Simulation summary

defect chalcopyrite ZnGa2Se4 (space group I-4), +1% biaxial strain in the (001) plane | PET-OMat-S (machine-learned potential) | V/N: 25.4 Å3/atom
B20 CoSi (space group P213), +1.5% biaxial strain in the (111) plane | PBEsol | V/N: 10.8 Å3/atom
In2S3 (space group Imm2) | LDA | V/N: 24.4 Å3/atom; vs experimental value: In2S3 (R-3c): volume = 21.83 Å³/atom (diffraction)
Al2GaNP2 (space group P3m1) | RPBE | V/N: 18.1 Å3/atom